First-principles data

r2SCAN0 predicts that CdI2-type germanium(II) iodide (P-3m1, no. 164) (at the r2SCAN+rVV10 geometry) has a calculated minimum direct band gap of 3.42 eV. Experiment gives it a band gap of 2.59 eV (optical measurement).

HSEsol predicts that inverse spinel CuFe2O4 (Imma) has a calculated minimum direct band gap of 2.52 eV.

r2SCAN0 gives fangite (Tl3AsS4) a calculated minimum direct band gap of 3.46 eV. Experimentally, it has a band gap of 1.8 eV.

B3LYP gives antifluorite dirubidium sulfide a calculated minimum direct band gap of 3.46 eV.

HLE17 gives CuP2 (P21/c) (on the r2SCAN structure) a calculated minimum direct band gap of 1.34 eV.

rVV10 predicts that antifluorite dilithium telluride (Fm-3m, no. 225) has a calculated minimum direct band gap of 2.98 eV.

optB86b-vdW gives calcite CaCO3 (R-3c) a calculated minimum direct band gap of 5.16 eV.

r2SCAN0 predicts that Na2ZnGe2S6 (Cc, no. 9) has a calculated minimum direct band gap of 4.57 eV. As measured, it has a band gap of 3.25 eV.

rVV10 gives K3B6O10Br (R3m, no. 160) a calculated minimum direct band gap of 4.88 eV.

B3LYP predicts that antifluorite Li2Se (Fm-3m) has a calculated minimum direct band gap of 4.85 eV.

r2SCANh gives Tl2CdSnSe4 (I-42m, no. 121) a calculated minimum direct band gap of 1.47 eV. In the lab, it shows a band gap of 1.39 eV (optical).

BLYP gives Na2Zn3(SeO3)4 (C2/c) a calculated minimum direct band gap of 3.56 eV.